| Crystal | Space group | Case | experiment | Method | Atomic volume [Å³ per atom] |
|---|---|---|---|---|---|
| rhombohedral Cd3Ga2O6 | R3m, no. 160 | +1.5% uniaxial strain along [11-20] | - | PBEsol | 13.3 |
| cubic BZO | - | -0.5% uniaxial strain along [111] | unstrained BaZrO3 (Pm-3m): volume = 14.73 Å³/atom (diffraction) | RPBE | 15.4 |
| monoclinic HfNb3Si4 | Pm, no. 6 | - | - | PET-MAD-S 1.6 (machine-learned potential) | 15.6 |
| monoclinic ordered CdTe0.5Se0.5 | Cm, no. 8 | +1.5% uniaxial strain along [010] | - | PET-MAD-S 1.6 (machine-learned potential) | 32.1 |
| cubic ordered RbMg0.5Zn0.5H3 | Fm-3m, no. 225 | - | - | PBEsol | 12.6 |
| orthorhombic HfZr2N3 | Immm, no. 71 | - | - | PBEsol | 11.7 |
| orthorhombic ordered Ba0.5Sr0.5ZrO3 | Imm2, no. 44 | - | - | PBE | 14.7 |
| trigonal CuRu3Al2 | P-3m1, no. 164 | - | - | PBE | 13.4 |
| tetragonal NbAl | P4/mmm, no. 123 | - | - | r2SCAN | 16.7 |
| chalcopyrite zinc germanium arsenide | - | -1.5% biaxial strain in the (110) plane | unstrained ZnGeAs2 (I-42d): volume = 22.40 Å³/atom (diffraction) | r2SCAN | 22.0 |
| monoclinic Se (selenium) | C2/m, no. 12 | - | Se (P21/c): volume = 29.81 Å³/atom (299 K, diffraction) | PBE | 23.2 |
| tetragonal TiV4Si3 | I4/mcm, no. 140 | +1.5% biaxial strain in the (001) plane | - | PBE | 13.7 |
| tetragonal Mg2Pb3Se5 | I4/mmm, no. 139 | +0.8% uniaxial strain along [100] | - | PET-OMat-S (machine-learned potential) | 27.0 |
| Sc2O3 | R-3c | -2% uniaxial strain along [0001] | unstrained Sc2O3 (Ia-3): volume = 11.92 Å³/atom (diffraction) | CHGNet 0.3.0 (machine-learned potential) | 11.8 |
| tetragonal ZrTaCu2 | P4mm, no. 99 | +1% biaxial strain in the (001) plane | - | PBEsol | 15.7 |
| trigonal InSc2N3 | P-3m1, no. 164 | - | - | MACE-MPA-0+D3(BJ) (machine-learned potential) | 11.7 |
| monoclinic ZrTi6PtSi8 | Pm, no. 6 | - | - | r2SCAN | 15.2 |
| hexagonal W2MoReS8 | P-6m2, no. 187 | at 2 GPa | - | rev-vdW-DF2 | 17.2 |
| monoclinic RbAg3Fe4F12 | Pm, no. 6 | - | - | PBE+U | 14.1 |
| trigonal GaSc2N3 | P-3m1, no. 164 | - | - | PET-MAD-S 1.6+D3(BJ) (machine-learned potential) | 10.5 |
| NbW3S3Se5 | Pm | +2.4% biaxial strain in the (001) plane | - | PBE+D3(BJ) | 20.0 |
| tetragonal BiO2 (bismuth tetroxide) | P42/mnm, no. 136 | - | BiO2 (P21/m): volume = 23.80 Å³/atom (298 K, diffraction) | PBEsol | 15.4 |
| orthorhombic ordered Zn0.5Cd0.5Se0.5Te0.5 | Pmm2, no. 25 | -2% uniaxial strain along [010] | - | PBEsol | 27.6 |
| trigonal In2GaAl3N6 | P3m1, no. 156 | - | - | PET-OMAD-S+D3(BJ) (machine-learned potential) | 9.7 |